Task: estimate the r²SCAN+rVV10 result for elpasolite Cs2NaYBr6.
Answer: formation energy -2.11 eV per atom

Q: What does DFT (r2SCAN) give for orthorhombic perovskite lanthanum gallate?
A: The formation energy is -2.97 eV per atom.

Q: What does r²SCAN+rVV10 give for CsLuO2 in #11?
A: The formation energy is -2.90 eV per atom.

Q: What does DFT-PBE give for LaIr3Al2 in #191?
A: The formation energy is -0.83 eV per atom.

Q: What does optB86b-vdW give for InSbO4 (indium antimonate) in #18?
A: The formation energy is -1.59 eV per atom.

Q: What does DFT (r2SCAN) give for Rb2Pd2Pt in #166?
A: The formation energy is -0.09 eV per atom.

Task: estimate the DFT (r2SCAN) result for YAgSi in #189.
Answer: formation energy -0.64 eV per atom

Task: estimate the DFT (r2SCAN) result for AcRhSi in #198.
Answer: formation energy -1.02 eV per atom

Q: What does DFT (r2SCAN) give for AlGeAsO6 in #149?
A: The formation energy is -1.98 eV per atom.

Q: What does DFT (r2SCAN) give for CaCeBi2O6 in #6?
A: The formation energy is -2.34 eV per atom.

Q: What does r²SCAN+rVV10 give for Tl2CdSe2 in #115?
A: The formation energy is -0.50 eV per atom.

Q: What does DFT (r2SCAN) give for Sr2Mg(BO3)2 in #12?
A: The formation energy is -3.05 eV per atom.

Q: What does DFT (r2SCAN) give for RuB (ruthenium monoboride) in #187?
A: The formation energy is -0.36 eV per atom.

Task: estimate the DFT (r2SCAN) result for NaVN2 in #129.
Answer: formation energy -0.91 eV per atom

Q: What does DFT (r2SCAN) give for Na2PdAs2 in Cmcm?
A: The formation energy is -0.53 eV per atom.

Task: estimate the DFT (r2SCAN) result for YAcS2 in #166.
Answer: formation energy -2.26 eV per atom

Task: estimate the DFT (r2SCAN) result for langbeinite-type K2Mg2Be3F12.
Answer: formation energy -3.57 eV per atom

Task: estimate the DFT (r2SCAN) result for Er2Pt in #62.
Answer: formation energy -1.08 eV per atom

Q: What does DFT (r2SCAN) give for half-Heusler MnIrSn?
A: The formation energy is -0.33 eV per atom.

Task: estimate the DFT (r2SCAN) result for Cu2Sb-type manganese aluminum germanide.
Answer: formation energy -0.20 eV per atom

Q: What does DFT-PBE give for Ti2Rh in #139?
A: The formation energy is -0.62 eV per atom.

Q: What does DFT (r2SCAN) give for L21 Co2MnGe?
A: The formation energy is -0.27 eV per atom.
Measurements on it find a formation enthalpy of -126.4 kJ/mol (powder, 298 K, high-temperature direct synthesis calorimetry).

Q: What does r²SCAN+D4 give for Bi2AcO4I in #123?
A: The formation energy is -2.06 eV per atom.

Task: estimate the HSE06+D3 result for ThZnAsN in #36.
Answer: formation energy -1.07 eV per atom

Task: estimate the DFT (r2SCAN) result for ScZrF7 in #113.
Answer: formation energy -4.08 eV per atom

Q: What does r²SCAN+rVV10 give for PbSb2O6-type strontium metaantimonate?
A: The formation energy is -2.14 eV per atom.

Q: What does DFT (r2SCAN) give for MgRh3Te6 in P-31c?
A: The formation energy is -0.54 eV per atom.

Task: estimate the DFT (r2SCAN) result for YAgTe2 in P-421m.
Answer: formation energy -1.10 eV per atom

Task: estimate the DFT-PBE result for La2Au in #62.
Answer: formation energy -0.57 eV per atom

Q: What does DFT (r2SCAN) give for Tm5Pd2Tl in #123?
A: The formation energy is -0.59 eV per atom.

Task: estimate the DFT (r2SCAN) result for HfZnPN in #166.
Answer: formation energy -1.08 eV per atom

Q: What does DFT (r2SCAN) give for ReAl in P4/nmm?
A: The formation energy is -0.36 eV per atom.